Benchmark for Pb2(VO)3(SeO3)5 (Pnma)

Volume: lab: 14.74 Å³/atom (293 K, diffraction) | calculated: HSE06+D3 14.26 Å³/atom; r²SCAN+rVV10 14.33 Å³/atom; r²SCANh 14.7 Å³/atom; DFT-LDA 13.52 Å³/atom; r²SCAN0 14.61 Å³/atom; DFT (PBEsol) 14.44 Å³/atom; r²SCAN+D3 14.43 Å³/atom; hybrid DFT (HSE06) 15.14 Å³/atom; r²SCAN+D4 14.53 Å³/atom; LAK 15.11 Å³/atom; DFT (r2SCAN) 14.76 Å³/atom; DFT (PBE) 15.74 Å³/atom; PBE+U 15.65 Å³/atom; PBE0 15.11 Å³/atom